How well do first-principles methods describe Rh2CoSb (I4/mmm)?

Lattice constant c: calculated: r²SCAN 7.186 Å; GGA-PBEsol 7.27 Å | expt.: 7.105 Å (tetragonal D0_22 Heusler, 300 K, powder X-ray diffraction); 7.08 Å
Net moment: calculated: vdW-DF2 0.485 μB/atom; PBEsol+SOC 0.509 μB/atom; GGA-PBE 0.517 μB/atom; SCAN+rVV10 0.558 μB/atom; HSE 0.634 μB/atom; HISS 0.658 μB/atom; TASK 0.561 μB/atom; r²SCAN 0.552 μB/atom; DFT-LDA 0.502 μB/atom; GGA-PBEsol 0.504 μB/atom; rVV10 0.505 μB/atom; WC 0.506 μB/atom; r2SCAN+rVV10 0.55 μB/atom | expt.: 0.65 μB (saturation moment per atom, tetragonal D0_22 Heusler, single crystal, 2 K, magnetometry)
Lattice constant a: calculated: GGA-PBEsol 3.95 Å; r²SCAN 4.026 Å | expt.: 5.71 Å (tetragonally distorted Heusler, axis of the distorted Heusler cell); 4.039 Å (tetragonal D022 Heusler, single crystal, diffraction); 4.04 Å